First-principles data

Q: What does HSEsol give for RbLiAl2Se4 (rubidium lithium aluminum selenide) [P31]?
A: The volume is 25.9 Å³/atom.

Task: estimate the r2SCAN result for Gd2ZrPt5Se [I4/mmm].
Answer: volume 19.5 Å³/atom

Q: What does r2SCAN give for VWC2 (vanadium tungsten carbide) [R3m]?
A: The volume is 9.7 Å³/atom.

Q: What does r2SCAN+rVV10 give for Rb3Cu2Ti2Cl13 (rubidium copper titanium chloride) [Pmm2]?
A: The volume is 24.8 Å³/atom.

Task: estimate the PBE result for Na3AlCr2O6 (sodium aluminum chromium oxide) [Cm].
Answer: volume 10.3 Å³/atom

Q: What does r2SCAN give for Co3GeSi2 [Pnma]?
A: The volume is 12.0 Å³/atom.

Q: What does r2SCAN+rVV10 give for PdBrCl [C2]?
A: The volume is 25.0 Å³/atom.

In the lab, BaAl4S7 (Pmn21) shows a volume of 22.61 Å³/atom (293 K, diffraction).
Q: What does r2SCANh give for BaAl4S7 (barium aluminum sulfide) [Fmm2]?
A: The volume is 22.8 Å³/atom.

In experiments on CsScCl3 (P63/mmc), the volume is 28.28 Å³/atom (diffraction).
Q: What does r2SCAN+rVV10 give for CsScCl3 [P63/mmc]?
A: The volume is 27.9 Å³/atom.

Experimentally, YPt3 (Pm-3m) has a volume of 16.84 Å³/atom (diffraction).
Task: estimate the r2SCAN result for L12 YPt3.
Answer: volume 17.2 Å³/atom

Task: estimate the r2SCAN result for Li2WSiO6 [R3].
Answer: volume 8.9 Å³/atom

Q: What does r2SCAN give for LaRu3Ge2 (lanthanum ruthenium germanide) [P6/mmm]?
A: The volume is 17.6 Å³/atom.